Calculated properties

## Mn(CN$_{2}$)$_{2}$ in P$\bar{3}$m1, #164
r2SCAN+rVV10 results
largest atomic moment: 2.82 μB
magnetisation: 0.00 T
lead of parallel spins over the best other order: -31 meV per magnetic atom

## CeOF$_{2}$ in P6$_{3}$/mmc, #194
r²SCAN results
density: 6.70 g/cm³
energy above competing phases: 16 meV/atom
cohesive energy: 6.02 eV/atom

## TlLuSb$_{2}$O$_{8}$ in Imm2, #44
r2SCAN+rVV10 results
magnetic moment: 0.00 μB per atom

## Sc$_{4}$FeCoSi$_{4}$ in Cm, #8
r²SCAN results
formation energy: -0.77 eV per atom

## K$_{2}$BaSrAs$_{2}$ in Pmc2$_{1}$, #26
r2SCAN+rVV10 results
formation energy: -1.00 eV per atom

## La$_{2}$Co$_{2}$O$_{3}$Se$_{2}$ in I4/mmm, #139
r²SCAN results
volume: 16.9 Å³ per atom
measured: volume = 16.95 Å³/atom (diffraction)

## double perovskite Cs2AgInF6 in Fm-3m
HSE results
calculated band gap: 4.14 eV

## Rb$_{2}$LiScBr$_{6}$ in Fm$\bar{3}$m, #225
diffusion Monte Carlo on cohesion (with LDA's fixed nodes, against r2SCAN) results
correction by diffusion Monte Carlo to the cohesive energy: 0.15 eV per atom

## UNpWB$_{6}$ in Pbam, #55
r²SCAN results
formation energy: -0.57 eV per atom

## MgZn$_{2}$P$_{2}$ in P$\bar{3}$m1, #164
LAK results
volume: 17.7 Å³ per atom

## La6Mn4P4O7 in P-4m2
HSE results
calculated band gap: 1.73 eV

## CsNb3Te3 in P21/m, no spin
r2SCAN+rVV10 results
density: 6.11 g/cm³
cohesive energy: 4.79 eV/atom
states at Fermi level: 0.574 per eV per atom

## TiCo2Ni in P4/mmm
r²SCAN results
largest atomic moment: 1.36 μB
magnetisation: 0.46 T
size of the spin polarisation at Fermi level: 88 %

## CuMnF$_{4}$ in C2/m, #12, element: Mn
PBEsol+U+V results
mean U by linear response: 6.59 eV
mean V to the ligands by linear response: 1.14 eV
d share of the valence-band top by PBEsol+U+V: 50 %

## PtSn$_{4}$ in Ccce, #68
r²SCAN results
magnetic moment: 0.00 μB per atom

## Li$_{2}$Mo$_{3}$Se$_{4}$ in P1, #1
r²SCAN results
density: 6.07 g/cm³
energy above competing phases: -6 meV/atom
cohesive energy: 4.25 eV/atom

## LiLaSn$_{2}$ in Cmcm, #63
GGA-PBE results
formation energy: -0.64 eV per atom

## MgZrN$_{2}$ in Fd$\bar{3}$m, #227
r²SCAN results
density: 5.18 g/cm³
energy above competing phases: 16 meV/atom
cohesive energy: 5.84 eV/atom

## BiCd$_{2}$I$_{7}$ in C2, #5
r2SCAN+rVV10 results
volume: 47.8 Å³ per atom

## Y$_{2}$ScIn$_{3}$ in P$\bar{3}$m1, #164
GGA-PBE results
energy above competing phases: 22 meV/atom

## BaPb2I6 in R-3m
HSE06+D3 results
volume: 42.9 Å³ per atom

## LiCa$_{2}$YO$_{4}$ in Fmm2, #42
HSE results
calculated least direct gap: 5.77 eV

## MoRe in Pm$\bar{3}$m, #221
GGA-PBE results
volume: 15.4 Å³ per atom

## phoenicochroite (basic lead chromate)
GGA-PBE results
magnetic moment: 0.00 μB per atom

## Ti$_{2}$SiO$_{5}$ in I4$_{1}$/amd, #141, gap: HSE06, wavelength: 589, thickness: 500
an independent-particle absorption spectrum (r2SCAN+U, shifted to HSE06's gap) results
calculated height of the onset of absorption above the band gap: 0.25 eV
spread of the onset of absorption between polarisations: 0.04 eV
absorption coefficient at 589 nm: 0.00 per μm
limiting solar efficiency of a film 500 nm thick: 9.7 %
refractive index at 589 nm: 2.05
birefringence at 589 nm: 0.150

## CsMgFeF6 in Imma
r2SCAN+U results
density: 3.91 g/cm³

## CsYbCl3 in Imma
GGA-PBE results
magnetic moment: 0.00 μB per atom

## GeNb2Te4 in P21/c
HSE results
calculated least direct gap: 0.51 eV

## Ca$_{2}$Fe$_{3}$O$_{8}$ in P1, #1
r2SCAN+U results
calculated least direct gap: 0.74 eV

## TlWSe2Cl in Pca21
r2SCAN+rVV10 results
volume: 24.3 Å³ per atom

## CrTiF₆ in Imma, orthorhombic
r2SCAN+U results
magnetic moment: 0.50 μB per atom

## K$_{2}$CoH$_{7}$ in Imm2, #44
GGA-PBE results
magnetic moment: 0.00 μB per atom